{"compound": "KBaH3", "space_group": "Pm-3m", "method": "LDA", "atomic volume [Å³/atom]": 19.0}
{"compound": "α-quartz SiO2", "space_group": "P3221", "system": "+1.6% biaxial strain in the (0001) plane", "method": "PET-OMat-S+D3(BJ) (machine-learned potential)", "atomic volume [Å³/atom]": 13.0, "measured": "unstrained SiO2 (P3221): volume = 12.56 Å³/atom (diffraction)"}
{"compound": "Al2GaAsSb2", "space_group": "P3m1", "system": "-0.75% biaxial strain in the (0001) plane", "method": "PBE", "atomic volume [Å³/atom]": 27.5}
{"compound": "Sn2Cu3Ag2Pd", "space_group": "Pm", "system": "-2.4% uniaxial strain along [100], other dimensions held", "method": "PBE", "electronic density of states near the Fermi level (within about 0.2 eV) [states/eV per atom]": 0.318, "uniaxial stress σ (positive in tension) [GPa]": -3.388}
{"compound": "Ge3SiO8", "space_group": "Pmmm", "method": "r2SCAN", "ρ [g/cc]": 5.780, "average nearest-neighbour interatomic distance [Å]": 1.844}
{"compound": "BaSrHf2O6", "space_group": "Imm2", "system": "+2.25% shear strain between [100] and [010]", "method": "r2SCAN", "ΔE vs. the undeformed cell [meV/atom]": 1.949, "shear stress τ [GPa]": 2.125}
{"compound": "t-Te", "method": "PBE+D3", "remark": "without LO-TO splitting", "highest optical phonon frequency at Γ [cm-1]": 137, "measured": "highest zone-centre phonon = 141.2 cm⁻¹ (powder, Raman)"}
{"compound": "Ti5Hf3N8", "space_group": "P2/m", "method": "PBEsol", "heat of formation [eV/atom]": -1.94}
{"compound": "SnZnMgGeO6", "space_group": "R3", "system": "at 6 GPa", "method": "PBE+D3", "calculated minimum direct energy gap [eV]": 2.773}
{"compound": "PdNi3Ge4", "space_group": "Pm", "method": "PET-OMat-S (machine-learned potential)", "atomic volume [Å³/atom]": 14.4}
{"compound": "Ga3P2As", "space_group": "P3m1", "method": "PBEsol", "atomic volume [Å³/atom]": 21.4}
{"compound": "rock-salt ZrN", "space_group": "Fm-3m", "method": "PBEsol", "atomic volume [Å³/atom]": 11.8, "measured": "volume = 11.99 Å³/atom (diffraction)"}
{"compound": "GaInSbAs", "space_group": "R3m", "method": "r2SCAN", "remark": "without LO-TO splitting", "highest optical phonon frequency at Γ [cm-1]": 222}
{"compound": "wurtzite InP", "method": "r2SCAN", "bulk modulus B [GPa]": 68, "measured": "InP (F-43m): bulk modulus = 71 GPa (from measured elastic constants)"}
{"compound": "Al2Fe2ZrHf", "space_group": "P-62m", "method": "PET-OMat-S (machine-learned potential)", "elastic stiffness constant C44 [GPa]": 84.30, "Hill-averaged Poisson ratio": 0.353, "vL (polycrystal) [km s⁻¹]": 4.999, "shear sound speed (polycrystalline) [km s⁻¹]": 2.380, "Debye temperature from elastic constants [K]": 319.1}
{"compound": "Pd3Pt3Sb2", "space_group": "I-4m2", "method": "PBE", "calculated bandgap energy [eV]": 0.00}